We ran r2SCAN on rhombohedral ordered K<sub>1.75</sub>Li<sub>0.25</sub>Pb<sub>2</sub>O<sub>3</sub> (space group No. 146) and found that its formation energy from the elements is -1.4 eV/atom.
When tetragonal LaBiOS<sub>2</sub> (space group No. 129) is calculated with r²SCAN+rVV10, the calculated smallest direct gap is 1.02 eV. Experimentally, LaBiOS2 (P4/nmm) has an optical gap of 1.0 eV (from a Tauc plot that assumes a direct transition, at an unstated temperature, by diffuse reflectance, on a powder).
We ran r2SCAN on the (001) face of tetragonal BaLaAlOsSiO<sub>3</sub> (space group No. 129) and found that its surface energy is 0.4 J m⁻².
We ran G0W0@r²SCAN on tetragonal cadmium difluoride (space group No. 136) and found that its one-shot GW band gap is 6.52 eV. Experiment gives CdF2 (Fm-3m) a band gap of 7.8 eV (an indirect gap, at an unstated temperature).